Computed values

rock-salt strontium monosulfide | PBEsol | mean lattice thermal conductivity at 300 K 12.45 W/(m K) | mean lattice thermal conductivity at 300 K with a single isotope of each element 12.55 W/(m K)
hexagonal La2O2S in P-3m1, +1.5% biaxial strain in the (0001) plane | PET-OMAD-S+D3(BJ) (machine-learned potential) | mean lattice thermal conductivity at 300 K 6.105 W/(m K) | lattice thermal conductivity across the c axis at 300 K 7.162 W/(m K) | lattice thermal conductivity along the c axis at 300 K 3.993 W/(m K) | mean lattice thermal conductivity at 300 K with a single isotope of each element 6.116 W/(m K); vs experimental value: unstrained La2O2S (hexagonal, P-3m1): thermal conductivity = 0.05 W/(cm K) (single crystal)
HP3-silicon(IV) sulfide | PET-OMat-S (machine-learned potential) | mean lattice thermal conductivity at 300 K 11.86 W/(m K) | lattice thermal conductivity across the c axis at 300 K 11.12 W/(m K) | lattice thermal conductivity along the c axis at 300 K 13.36 W/(m K) | mean lattice thermal conductivity at 300 K with a single isotope of each element 12.03 W/(m K)
rhombohedral lanthanum aluminium oxide in R-3c | PET-MAD-S 1.6 (machine-learned potential) | mean lattice thermal conductivity at 300 K 10.64 W/(m K) | lattice thermal conductivity across the c axis at 300 K 10.15 W/(m K) | lattice thermal conductivity along the c axis at 300 K 11.62 W/(m K) | mean lattice thermal conductivity at 300 K with a single isotope of each element 10.65 W/(m K); vs experimental value: thermal conductivity = 0.32 W/(cm K) (single crystal, substrate at superconducting YBCO bolometer operating temperature), thermal conductivity = 11.5 W/(m K) (295 K, dc heated bar), thermal conductivity = 9 W/(m K) (295 K)
CuAu-ordered AlGaN2 | PET-OMAD-S (machine-learned potential) | mean lattice thermal conductivity at 300 K 129.9 W/(m K) | lattice thermal conductivity across the c axis at 300 K 144.2 W/(m K) | lattice thermal conductivity along the c axis at 300 K 101.2 W/(m K) | mean lattice thermal conductivity at 300 K with a single isotope of each element 138.6 W/(m K)
Al2PSb in P-4m2, uniaxially strained by -1.2% along [110] | PET-OMat-S+D3(BJ) (machine-learned potential) | mean lattice thermal conductivity at 300 K 31.13 W/(m K) | lattice thermal conductivity across the c axis at 300 K 33.80 W/(m K) | lattice thermal conductivity along the c axis at 300 K 25.77 W/(m K) | mean lattice thermal conductivity at 300 K with a single isotope of each element 31.73 W/(m K)
zinc-blende beryllium monosulfide in F-43m, under 6 GPa | PBEsol | mean lattice thermal conductivity at 300 K 265.6 W/(m K) | mean lattice thermal conductivity at 300 K with a single isotope of each element 312.7 W/(m K)
wurtzite AlN in P63mc, +2% biaxial strain in the (0001) plane | PET-OMat-S (machine-learned potential) | mean lattice thermal conductivity at 300 K 213.1 W/(m K) | lattice thermal conductivity across the c axis at 300 K 217.7 W/(m K) | lattice thermal conductivity along the c axis at 300 K 203.8 W/(m K) | mean lattice thermal conductivity at 300 K with a single isotope of each element 213.2 W/(m K); vs experimental value: unstrained AlN (P63mc): thermal conductivity = 260 W/(m K) (ceramic, >99.8% purity), thermal conductivity = 170 W/(m K) (manufacturer's data); unstrained AlN (wurtzite, P63mc): thermal conductivity = 180 W/(m K) (ceramic)
calcite-type magnesium carbonate | PET-MAD-S 1.6+D3(BJ) (machine-learned potential) | mean lattice thermal conductivity at 300 K 18.05 W/(m K) | lattice thermal conductivity across the c axis at 300 K 17.84 W/(m K) | lattice thermal conductivity along the c axis at 300 K 18.46 W/(m K) | mean lattice thermal conductivity at 300 K with a single isotope of each element 18.50 W/(m K); vs experimental value: thermal conductivity = 5.84 W/(m K) (magnesite, 293 K), thermal conductivity = 7.32 W/(m K) (polycrystal, 99% dense, 308 K, steady state), thermal conductivity = 5.83 W/(m K) (magnesite, polycrystal, 298 K)
cubic dilithium sulfide, uniaxially strained by -3% along [111] | PET-OMAD-S (machine-learned potential) | mean lattice thermal conductivity at 300 K 12.76 W/(m K) | lattice thermal conductivity across the c axis at 300 K 12.17 W/(m K) | lattice thermal conductivity along the c axis at 300 K 13.92 W/(m K) | mean lattice thermal conductivity at 300 K with a single isotope of each element 13.24 W/(m K)
antifluorite dilithium oxide, under 6 GPa | PET-MAD-S 1.6 (machine-learned potential) | mean lattice thermal conductivity at 300 K 41.87 W/(m K) | mean lattice thermal conductivity at 300 K with a single isotope of each element 44.95 W/(m K)
3C-carborundum in F-43m, uniaxially strained by -1.2% along [110] | PET-MAD-S 1.6 (machine-learned potential) | mean lattice thermal conductivity at 300 K 489.4 W/(m K) | mean lattice thermal conductivity at 300 K with a single isotope of each element 560.6 W/(m K); vs experimental value: unstrained SiC (β, F-43m): thermal conductivity = 4.9 W/(cm K), or 490 W/(m K)
AlBN2 in R3m, uniaxially strained by +0.5% along [0001] | PET-OMAD-S (machine-learned potential) | mean lattice thermal conductivity at 300 K 36.18 W/(m K) | lattice thermal conductivity across the c axis at 300 K 33.46 W/(m K) | lattice thermal conductivity along the c axis at 300 K 41.62 W/(m K) | mean lattice thermal conductivity at 300 K with a single isotope of each element 36.63 W/(m K)
LaRbS2 in R-3m | PET-OMAD-S (machine-learned potential) | mean lattice thermal conductivity at 300 K 2.070 W/(m K) | lattice thermal conductivity across the c axis at 300 K 2.157 W/(m K) | lattice thermal conductivity along the c axis at 300 K 1.896 W/(m K) | mean lattice thermal conductivity at 300 K with a single isotope of each element 2.075 W/(m K)
ZnMgO2 in P4/mmm | PET-MAD-S 1.6 (machine-learned potential) | mean lattice thermal conductivity at 300 K 17.74 W/(m K) | lattice thermal conductivity across the c axis at 300 K 19.38 W/(m K) | lattice thermal conductivity along the c axis at 300 K 14.45 W/(m K) | mean lattice thermal conductivity at 300 K with a single isotope of each element 18.21 W/(m K)
marcasite-type ruthenium diarsenide in Pnnm, under 6 GPa | PET-OMat-S+D3(BJ) (machine-learned potential) | mean lattice thermal conductivity at 300 K 42.02 W/(m K) | mean lattice thermal conductivity at 300 K with a single isotope of each element 44.49 W/(m K); vs experimental value: RuAs2 (Pnnm) at ambient pressure: thermal conductivity = 16 W/(m K) (polycrystal, 295 K, laser flash)